## titanite-type CaGe2O5 (space group C2/c), Nb substituting for Ge (6-fold site), 1 in 8
GGA-PBEsol results
substitution energy E_sub: -2.16 eV

## (010) intermetallic PdZn₅ surface (space group Amm2), slab thickness = 4.2 Å
HSE results
remark: doubtful
electronic density of states near the Fermi level (within about 0.2 eV): 0.331 states/eV per atom

## Cu2SiSe3 (space group Cc), (010) surface, 5.8 Å film
HSE results
EA: 5.43 eV

## HfGa2-type TiAl₂, chromium on the aluminum site (next to 8 Al and 4 Ti), 1 out of 16
HSE results
electronic density of states near the Fermi level (within about 0.4 eV): 0.352 states/eV per atom

## MoPt6Ni5, (001) film, about 11 Å thick ({110} on the underlying tetragonal axes), with Fe for the outermost Ni
r²SCAN results
remark: doubtful
electronic density of states near the Fermi level (within about 0.2 eV): 0.802 states/eV per atom
near-E_F spin polarization: -46.22 %
maximum site-projected spin moment: 3.415 Bohr magnetons

## intermetallic SrAg₄ (space group I4/mmm), neutral silver-site vacancy (8-fold site), Ag-rich environment, 25 atoms per supercell
PET-OMAD-S (machine-learned potential) results
ΔE_f: 0.52 eV

## MgPSe3 (space group R-3)
HSE06+D3 results
calculated lowest direct bandgap: 3.076 eV

## Cd₂HgZn₂S₅ (cadmium mercury zinc sulfide) (space group Cm), (010) face, slab thickness = 4.0 Å
HSE results
avg. NN distance r_NN: 2.341 Å
film thickness (nucleus to nucleus): 2.817 Å
minimum distance between any two atoms: 2.255 Å

## intermetallic PdAuNiSn₂ (space group P3m1)
r²SCAN results
electronic density of states near the Fermi level (within about 0.2 eV): 0.376 states/eV per atom

## ordered Cd₀.₇₅Hg₀.₂₅S (space group P-43m), zinc on the mercury site, 1 out of 4
r²SCAN results
cell length a: 5.860 Å
average distance from the dopant site to its 4 nearest neighbors: 2.360 Å
relative variation of the volume per atom: -1.827 %

## In₆NPAs₄ (space group C2), neutral phosphorus antisite on the arsenic site (site 2 of 4), supercell size: 36 atoms
r2SCAN+D4 results
calculated HOMO-LUMO energy gap ΔE_HL: 0.023 eV

## Co4NiAl5 (space group P4/mmm), (110) surface, 8.0 Å film
r²SCAN results
workfunction: 4.89 eV

## intermetallic TaPt₅, film with its surfaces parallel to the (110) planes, slab thickness ca. 14 Å, Miller indices {311} in the underlying cubic lattice, Rh substitution at the outermost Pt positions
GGA-PBEsol results
calculated electronic band gap: 0.00 eV

## La₃Ta₂N₆ (lanthanum tantalum nitride) (space group I4/mmm), (101) face, slab thickness = 7.9 Å
HSE results
IP: 2.27 eV

## (100) intermetallic Ag₂In₃ surface (space group C2/m), slab thickness = 9.0 Å
TM results
calculated electronic band gap: 0.00 eV

## CsCoC₄O₄ (space group I-4)
HSE results
calculated max. energy gap near E_F: 5.158 eV
calculated HOMO-LUMO energy gap ΔE_HL: 5.158 eV

## intermetallic Mg₃Lu₄Co₂ (space group P2/m)
HSE results
electronic density of states near the Fermi level (within about 0.4 eV): 0.541 states/eV per atom

## Mg₃Zn₂CdS₃Se₃ (space group Cm)
PET-OMAD-S (machine-learned potential) results
isotropic shear modulus μ (Hill approximation): 18.74 GPa
Young's modulus (Voigt–Reuss–Hill average): 50.53 GPa
maximum zone-centre phonon frequency ω_max of the modelled cell: 351.6 cm⁻¹
alloy formation enthalpy from the Cm parent compounds MgZnSSe and MgCdSSe: 5.212 meV per atom
VRH Poisson's ratio: 0.348
longitudinal wave speed c_L in a polycrystal: 4.579 km/s

## Mg2Cd3Te5 (space group I-4m2), (100) surface, 6.9 Å film
MACE-MPA-0 (machine-learned potential) results
E_surf: 0.23 J/m^2

## K₂CdSnS₄ (potassium cadmium tin sulfide) (space group C2)
HSE results
cell length a: 9.595 Å
unit-cell parameter b: 9.203 Å
lattice parameter c: 7.147 Å
ρ_calc: 3.096 g/cm^3
avg. NN distance r_NN: 2.607 Å
conventional unit-cell parameter β: 131.9 °
experiment: K2CdSnS4 (monoclinic): density 3.209 g/cm³ (calculated from lattice parameters, X-ray)

## Cs2MgCrH6 (space group P-3m1)
SCAN+rVV10 results
total magnetic moment per atom: 0.20 Bohr magnetons per atom

## CoAsS (space group Pca21), (010) surface, 16.5 Å film
HSEsol results
calculated electronic band gap: 1.00 eV
experiment: bulk CoAsS (cobaltite, Pca21): band gap 0.5 eV

## α-Ga₂O₃, phosphorus on the gallium site, 1 out of 16
HISS results
remark: doubtful
calculated max. energy gap near E_F: 3.019 eV
experiment: undoped Ga2O3 (α, corundum, R-3c): band gap 5.1 eV

## ordered Hf₀.₅Zr₀.₅V₂ (space group F-43m), sodium on the hafnium site, 1 out of 4
GGA-PBEsol results
electronic density of states near the Fermi level (within about 0.4 eV): 1.494 states/eV per atom

## RbSnInCl6 (space group P312), (11-20) surface, 7.0 Å film
HISS results
calculated electronic band gap: 5.07 eV

## (001) intermetallic IrCo₂ surface (space group C2/m), slab thickness = 5.8 Å
GAM results
E_surf: 2.36 J/m^2

## MgLaNi₂Si₂ (magnesium lanthanum nickel silicide) (space group P-3m1)
SevenNet-l3i5 (machine-learned potential) results
C44: 49.79 GPa
VRH Poisson's ratio: 0.309
longitudinal wave speed c_L in a polycrystal: 5.607 km/s
transverse acoustic velocity v_T in polycrystalline form: 2.948 km/s
θ_D from elastic constants: 383.6 K

## ZrPtSi (zirconium platinum silicide) (space group P-62m)
PET-MAD-S 1.6+D3(BJ) (machine-learned potential) results
volume per atom: 16.2 A^3/atom
experiment: ZrPtSi (Pnma): volume 16.17 Å³/atom (295 K, diffraction)

## (010) ordered In₀.₅Ga₀.₅As surface (space group Pmc2₁), slab thickness = 7.2 Å
MACE-MPA-0 (machine-learned potential) results
E_surf: 0.45 J/m^2

## CaMgF₄ (calcium magnesium fluoride), film with its surfaces parallel to the (001) planes, ~8 Å thick, indexed on the ordered crystal's axes
GGA-PBEsol results
cell length a: 6.428 Å
unit-cell parameter b: 6.428 Å
avg. NN distance r_NN: 2.020 Å
thickness between the outermost atoms: 6.950 Å

## Ca3Au9Sn2 (space group C2/m), (010) surface, 10.4 Å film
GGA-PBEsol results
remark: doubtful
electronic density of states near the Fermi level (within about 0.2 eV): 0.394 states/eV per atom

## intermetallic Ca₃Pd₇Ag₂ (space group C2/m)
r²SCAN results
cell length a: 9.383 Å
unit-cell parameter b: 5.417 Å
lattice parameter c: 9.420 Å